Computed values

## Mn(NH2)2 in P42/nmc
r²SCAN+rVV10 results
volume: 9 A^3/atom
observed: Mn(NH2)2 (I41/acd): volume 9.42 Å³/atom (diffraction)

## Zn3HfS5 in Pnma, no spin
r²SCAN+rVV10 results
volume: 20 A^3/atom

## Ba2C3 in C2/m
DFT-r2SCAN results
volume: 24 A^3/atom

## In2Se3 in Imm2, no spin
r²SCAN+rVV10 results
volume: 29 A^3/atom
observed: In2Se3 (R-3m): volume 27.85 Å³/atom (diffraction)

## HfNbSi2 in Pmma
DFT-r2SCAN results
volume: 16 A^3/atom

## BaVAg6 in C2/m
DFT-r2SCAN results
volume: 21 A^3/atom

## HfGeF8 in C2/c
r²SCAN+rVV10 results
volume: 12 A^3/atom

## Li2Mn4GaGe in P4/mmm
DFT-r2SCAN results
volume: 14 A^3/atom

## SrCu2F6 in C2/c
DFT-r2SCAN results
volume: 13 A^3/atom

## LaVF7 in C2/c
r²SCAN+U+rVV10 results
volume: 14 A^3/atom

## Mn2Rh3O8H in R-3m
DFT-r2SCAN results
volume: 10 A^3/atom

## HfNi4As4 in P4/m
r²SCAN+rVV10 results
volume: 15 A^3/atom

## CrNiSi2 in P21/m
DFT-r2SCAN results
volume: 13 A^3/atom

## Ta2SbO7 in Cc
r²SCAN+rVV10 results
volume: 12 A^3/atom

## Ag4MnO3S in P1
r²SCAN+rVV10 results
volume: 15 A^3/atom

## Th2Tc2Ga in Immm
DFT-r2SCAN results
volume: 22 A^3/atom

## BiMg3O5 in Pnnm
r²SCAN+rVV10 results
volume: 12 A^3/atom

## Cd3SeS2 in Cc
r²SCAN+rVV10 results
volume: 26 A^3/atom

## LaBiSnO6 in P2/c
r²SCAN+rVV10 results
volume: 14 A^3/atom

## AlVO4 in Cmcm, spin polarization neglected
DFT-r2SCAN results
volume: 11 A^3/atom

## CuAuGeSe3 in P21/c
r²SCAN+rVV10 results
volume: 23 A^3/atom

## Cs9In5Si7O26 in P1
r²SCANh results
volume: 17 A^3/atom

## Mn2WO7 in P21/c
r²SCAN+U+rVV10 results
volume: 10 A^3/atom

## Bi3InTe6 in R3m
r²SCAN+rVV10 results
volume: 34 A^3/atom